{"formula": "AlGa2NAs2", "sg": "Imm2", "xc": "PBEsol", "volume [Å³ per atom]": 18.0}
{"formula": "GaIn2Zr", "sg": "I4/mmm", "case": "under an applied pressure of 0.5 GPa", "xc": "PBEsol", "volume [Å³ per atom]": 20.0}
{"formula": "ordered PbS0.4Se0.4Te0.2", "sg": "R3m", "case": "+1% strain applied along the [0001] axis", "xc": "HSE06", "volume [Å³ per atom]": 29.3}
{"formula": "Rh2CuSn", "sg": "P4/mmm", "measured": "Rh2CuSn (Fm-3m): volume 14.51 Å³/atom (diffraction)", "xc": "PBEsol", "volume [Å³ per atom]": 14.5}
{"formula": "ordered Na0.5Li0.5SrCl3", "sg": "R3", "xc": "vdW-DF2", "volume [Å³ per atom]": 27.9}
{"formula": "W3Hf3Ge2Si", "sg": "P-62m", "xc": "r2SCAN", "volume [Å³ per atom]": 16.8}
{"formula": "Ag3Na3SbAs", "sg": "R3m", "xc": "HSE06", "volume [Å³ per atom]": 25.2}
{"formula": "Ru2HfSb2", "sg": "I4/mmm", "xc": "WC", "volume [Å³ per atom]": 19.9}